## AcRu2As2 (space group I4/mmm, No. 139)
DFT (r2SCAN) results
density: 9.52 g/cc
signed distance to the hull of all other phases (positive above): 12 meV/atom
E_coh: 5.21 eV/atom
N(EF): 0.61 per eV per atom

## KPdPS4 (space group P42/mnm, No. 136)
r2SCAN+rVV10 results
density: 2.65 g/cc
signed distance to the hull of all other phases (positive above): 8 meV/atom
E_coh: 3.75 eV/atom

## Li4Ni2GaGe2 (space group P3m1, No. 156)
DFT (r2SCAN) results
ΔEf: -0.36 eV/atom

## CsCd3AlTe5 (space group Cm, No. 8)
hybrid DFT (HSE06) results
calculated band gap: 1.46 eV

## Ba7O2(O2)5 (space group Cmcm, No. 63)
GW (G0W0 from HSE06) results
calculated band gap: 4.37 eV

## GdCu3S3 (space group P-31m, No. 162)
DFT (PBE) results
average volume per atom: 18.0 Å3/atom

## LiSmSb2 (space group I4/mmm, No. 139)
DFT (r2SCAN) results
average volume per atom: 25.4 Å3/atom

## stannous selenide (SnSe) (space group Pm-3m, No. 221)
HSEsol results
calculated band gap: 0.00 eV
experiment: SnSe (orthorhombic Pnma layered): band gap 0.86 eV (300 K, earlier reports)

## silver copper selenide (AgCuSe) (space group Cmcm, No. 63)
r2SCAN+rVV10 results
average volume per atom: 18.8 Å3/atom
experiment: AgCuSe (Pmmn): volume 17.57 Å³/atom (diffraction)

## Tl3TaS4 (space group I-43m)
HSEsol results
calculated minimum direct band gap: 3.19 eV
calculated energy gap including spin-orbit interaction: 2.59 eV
density: 6.89 g/cc
signed distance to the hull of all other phases (positive above): -24 meV/atom
experiment: band gap 2.7 eV (optical absorption edge), optical gap 2.6 eV (optical transmittance edge)

## Ge2As2Te5 (space group P-3m1, No. 164)
r2SCAN+rVV10 results
average volume per atom: 27.3 Å3/atom

## RbOH·H2O (space group Cmc21)
DFT (r2SCAN) results
density: 2.91 g/cc
E_coh: 3.53 eV/atom

## NiFe3O5F (space group C2, No. 5)
r2SCAN+U results
density: 5.26 g/cc
signed distance to the hull of all other phases (positive above): 29 meV/atom

## V2WO8 (space group C2)
r2SCANh results
average volume per atom: 12.4 Å3/atom

## GdRh2GeSi (space group I4mm, No. 107)
DFT (PBE) results
calculated band gap: 0.00 eV

## aragonite-type barium carbonate
DFT (PBE) results
ΔEf: -2.25 eV/atom
experiment: formation enthalpy -1213 kJ/mol, or -2.5144 eV/atom (witherite, 298 K)

## CaScRh3Si (space group R-3m, No. 166)
DFT (r2SCAN) results
average volume per atom: 16.3 Å3/atom

## Pb6As2S9 (space group P-3, No. 147)
DFT (r2SCAN) results
ΔEf: -0.47 eV/atom

## potassium monoferrite (KFeO2) (space group Pna21, No. 33)
DFT (PBE) results
density: 3.20 g/cc
E_coh: 4.54 eV/atom

## Zr3Pt4Sb4 (space group I-42m, No. 121)
DFT (r2SCAN) results
ΔEf: -1.02 eV/atom

## LaScSe3 (space group Cmcm, No. 63)
DFT (r2SCAN) results
average volume per atom: 25.3 Å3/atom

## CsTiF4 (space group P4/mmm, No. 123)
r2SCAN+rVV10 results
ΔEf: -3.56 eV/atom

## colquiriite-type LiCaCrF6, element: Cr
PBEsol+U+V (U and V by linear response) results
largest atomic magnetic moment from PBEsol+U+V: 2.39 μ_B

## La2CeO5 (space group Pnma)
DFT (r2SCAN) results
ΔEf: -3.63 eV/atom